ZrPtGe (F$\bar{4}$3m), uniaxial strain ε = -1% along [110] by PBEsol => min. optical phonon freq. at Γ (imag. as negative) 176.6 1/cm
D03 Ta$_{3}$W by PBEsol => bulk modulus K 235 GPa
Pt, +3% (001) biaxial strain by r2SCAN => electronic density of states near the Fermi level (within about 0.2 eV) 1.679 states/eV per atom, mean Fermi speed 4.331 10⁵ m/s, polarization-averaged intraband plasma energy 8.838 eV, basal-plane Drude plasma energy ħω_p 8.816 eV, Drude ħω_p (c-axis component) 8.884 eV, directionally averaged resistivity–mean free path product 3.785 10⁻¹⁶ Ω m² [experiment: unstrained Pt (Fm-3m): plasma energy = 5.15 eV (Drude fit by eye to infrared optical constants), plasma energy = 6.6 eV (300 K, infrared Drude fit), plasma energy = 5.1 eV]
RuNiSi$_{2}$ (P4/mmm) by r2SCAN => volumetric mass density 7.668 g/cm3, nearest-neighbor distance averaged over all atoms 2.454 angstrom, lattice parameter a 2.908 angstrom, cell length c 5.529 angstrom, average distance from the Ni site to its 8 nearest neighbors 2.429 angstrom